Crystal & Symmetry & System & Functional & Calculated E$_{g}$ [eV] & expt. \\
\hline
rock-salt rubidium fluoride & - & - & HSE06 & 7.52 & band gap 10.3 eV \\
GdFeO3-type barium zirconium sulfide & - & - & PBE+D3 & 1.02 & band gap 1.96 eV (orthorhombic perovskite, single crystal, 80 K, photoluminescence) \\
gamma-silicon nitride & - & - & LDA & 3.36 & band gap 4.8 eV (cubic spinel, powder, soft X-ray absorption and emission spectroscopy) \\
silver iodate & Pca2$_{1}$ & r2SCAN+rVV10 optimized structure & DD-RSH-CAM with spin-orbit coupling & 5.06 & band gap 3.4 eV (approximate value) \\